Formula & Space group & System & experimental value & Theory & Remark & Theoretical band gap E_g [eV] \\
\hline
ordered Sn0.25Ge0.75 & No. 122 & (110) face, H-passivated thin film, t = 4.2 Å & - & hybrid DFT (HSE06) & - & 2.34 \\
TiMn2S4 & No. 12 & (010) face, 4.9 Å thick film & - & hybrid DFT (HSE06) & doubtful & 0.49 \\
ordered Ga0.6Al0.4As0.4Sb0.6 & No. 119 & (100) face, 4.2 Å thick film & - & DFT (r2SCAN) & doubtful: the cells may differ in a second way, such as a distortion that only some of them made, so their differences needn't come from the stated change & 1.19 \\
NbSe2Cl2 & P-1 & sheet, 1 layer & - & HSE06+D3 & - & 2.17 \\
hexagonal close-packed Ba & - & (10-10) face, 11.3 Å thick film & bulk Ba (phase not stated): band gap 0 eV (metallic, no gap) & HSE03 & - & 0.00 \\
Pd & No. 166 & (0001) face, 13.6 Å thick film & bulk Pd (phase not stated): band gap 0 eV (a metal, no gap) & hybrid DFT (HSE06) & - & 0.00 \\
CuAgLa2 & No. 123 & (110) face, 10.5 Å thick film & - & DFT (PBEsol) & - & 0.00 \\
ordered Zr0.75Ti0.25Se2 & No. 166 & 2D sheet, 2 monolayers & - & HSE06+D3 & - & 0.72 \\
FeNb2 & No. 140 & (100) face, 6.0 Å thick film & - & hybrid DFT (HSE06) & - & 0.00 \\
Cu5Pt2 & No. 15 & (001) face, 6.8 Å thick film & - & hybrid DFT (HSE06) & - & 0.00 \\
Cu2BSe3 & No. 36 & (100) face, 5.5 Å thick film & - & BEEF-vdW & - & 0.00 \\
MgPb2S2Se & P3m1 & (11-20) surface, 4.1 Å film & - & HSE03 & - & 2.92 \\
Y2V2O7 & C2/m & (110) surface, 5.3 Å film & - & HISS & doubtful: the cells may be in different spin or electronic states, so their differences needn't come from the stated change & 3.28 \\
RhRuMgSi & No. 216 & (110) face, 8.4 Å thick film & - & r2SCAN+SOC & - & 0.00 \\
KTe & No. 194 & (11-20) face, 8.3 Å thick film & - & hybrid DFT (HSE06) & - & 1.55 \\
ordered Fe3Al0.5Ga0.5Si2 & No. 191 & - & - & HISS & - & 0.00 \\
SnNi2Ti & No. 225 & (110) face, 8.5 Å thick film & bulk SnNi2Ti (Heusler, Fm-3m): band gap 0 eV (a metal, no gap) & N12 & - & 0.00 \\
ordered AlP0.25As0.5Sb0.25 & No. 82 & - & - & evGW@r2SCAN & - & 1.82 \\
MnRbO4 & No. 62 & - & - & HSE12s & - & 3.67 \\
orthorhombic CuGeO3 & No. 51 & 2D sheet, 2 monolayers & bulk CuGeO3 (Pmma): optical gap 3.5 eV (roughly, at an unstated temperature, from the absorption edge) & HSE12 & not the ground state & 3.96 \\
Al2Ni2Sc & No. 129 & (100) face, 5.7 Å thick film & - & hybrid DFT (HSE06) & - & 0.00 \\
Tl2KBr3 & No. 71 & (010) face, 9.8 Å thick film & - & DFT (r2SCAN) & - & 3.58 \\
V3W3Cr2 & Immm & (010) surface, 6.4 Å film & - & DFT (PBEsol) & - & 0.00 \\
GaIn2SbP2 & No. 12 & - & - & hybrid DFT (HSE06) & - & 0.00 \\
ordered KI0.25Cl0.75 & No. 221 & - & - & DFT (r2SCAN) & - & 5.21 \\
K2SCl4Br2 & No. 87 & (101) face, 17.0 Å thick film & - & HSEsol & - & 2.66 \\
PtNiTa5Ti & No. 25 & - & - & hybrid DFT (HSE06) & - & 0.00 \\
TiAgScSe4 & No. 74 & - & - & DFT (PBEsol) & - & 0.00 \\
Sc2Te3 & No. 71 & - & - & HISS & - & 0.98 \\
In4Ag & No. 87 & (001) face, 4.9 Å thick film & - & HISS & - & 0.00 \\
VTa2NbC4 & R-3m & (11-20) surface, 7.7 Å film & - & DFT (r2SCAN) & - & 0.00 \\
NpS2 & No. 129 & (001) face, 14.9 Å thick film & - & HISS & - & 0.00 \\